- ZrTiTa$_{2}$ (space group F$\bar{4}$3m): r²SCAN + spin-orbit coupling spin magnetization 0.23 T
- Fe2RuGe (space group F-43m): r²SCAN + spin-orbit coupling spin magnetization 1.26 T
- MoCrCo2 (space group Fm-3m): r²SCAN + spin-orbit coupling spin magnetization 1.37 T
- Fe$_{3}$Pt (space group Fm$\bar{3}$m): r²SCAN + spin-orbit coupling spin magnetization 2.10 T; vs experimental value: Fe3Pt (Cu3Au (L1_2) type, ordered, Pm-3m): saturation moment per atom = 2.2 μB (extrapolated to 0 K, magnetization)
- Heusler Co2MnSi (space group Fm-3m): r²SCAN + spin-orbit coupling spin magnetization 1.34 T; vs experimental value: saturation magnetisation = 1.27 T (full Heusler)
- NiIrZnGa (space group F$\bar{4}$3m): r²SCAN + spin-orbit coupling spin magnetization 0.07 T
- RbSn(SO$_{4}$)$_{2}$ (space group P$\bar{3}$): r²SCAN + spin-orbit coupling spin magnetization 0.06 T
- Fe$_{3}$Co$_{3}$Ni$_{2}$ (space group Immm): r²SCAN + spin-orbit coupling spin magnetization 2.03 T
- Ti$_{5}$CoNi$_{4}$ (space group P4/mmm): r²SCAN + spin-orbit coupling spin magnetization 0.11 T
- ScFe$_{3}$Co$_{8}$Ga$_{4}$ (space group R$\bar{3}$m): r²SCAN + spin-orbit coupling spin magnetization 0.98 T
- Sc$_{4}$MnZn$_{3}$ (space group P4/mmm): r²SCAN + spin-orbit coupling spin magnetization 0.22 T
- antiperovskite Mn3AgN (space group Pm-3m, No. 221): r²SCAN + spin-orbit coupling spin magnetization 1.96 T
- Mo$_{4}$Fe$_{25}$ (space group I$\bar{4}$3m): r²SCAN + spin-orbit coupling spin magnetization 1.99 T
- TiMnFeSb (space group F-43m): r²SCAN + spin-orbit coupling spin magnetization 0.82 T
- Ni$_{7}$Rh (space group Fm$\bar{3}$m): r²SCAN + spin-orbit coupling spin magnetization 0.83 T
- ScTaCo$_{4}$ (space group F$\bar{4}$3m): r²SCAN + spin-orbit coupling spin magnetization 0.63 T
- antiperovskite Fe$_{3}$SnN: r²SCAN + spin-orbit coupling spin magnetization 1.26 T
- Mn2CoAl (space group F-43m): r²SCAN + spin-orbit coupling spin magnetization 0.46 T; vs experimental value: saturation moment per atom = 0.5 μB (polycrystal, 5 K, SQUID magnetometry)
- Ti$_{5}$MnSb$_{2}$ (space group I4/mcm): r²SCAN + spin-orbit coupling spin magnetization 0.10 T
- Rb$_{3}$(O$_{2}$)F$_{2}$ (space group Immm): r²SCAN + spin-orbit coupling spin magnetization 0.08 T
- Co4MnSe8 (space group F-43m): r²SCAN + spin-orbit coupling spin magnetization 0.14 T
- Ni$_{21}$Ga$_{2}$B$_{6}$ (space group Fm$\bar{3}$m): r²SCAN + spin-orbit coupling spin magnetization 0.08 T
- VMn$_{2}$Ga$_{5}$ (space group I4/mmm): r²SCAN + spin-orbit coupling spin magnetization 0.44 T
- CaCoF$_{6}$ (space group R$\bar{3}$): r²SCAN + spin-orbit coupling spin magnetization 0.11 T
- ZrFe$_{4}$Sb (space group F$\bar{4}$3m): r²SCAN + spin-orbit coupling spin magnetization 1.19 T
- V2Co3Ni3 (space group Pmmm): r²SCAN + spin-orbit coupling spin magnetization 0.10 T
- MnNiZn$_{2}$ (space group I4/mmm): r²SCAN + spin-orbit coupling spin magnetization 0.91 T
- Fe$_{3}$Ni$_{13}$ (space group Amm2): r²SCAN + spin-orbit coupling spin magnetization 1.22 T
- Mn$_{5}$AuS$_{8}$ (space group F$\bar{4}$3m): r²SCAN + spin-orbit coupling spin magnetization 0.44 T
- Mn$_{2}$CuGa$_{4}$ (space group I4/mmm): r²SCAN + spin-orbit coupling spin magnetization 0.68 T
- TiV3 (space group Fm-3m): r²SCAN + spin-orbit coupling spin magnetization 0.17 T
- VMnIrZn (space group F$\bar{4}$3m): r²SCAN + spin-orbit coupling spin magnetization 0.50 T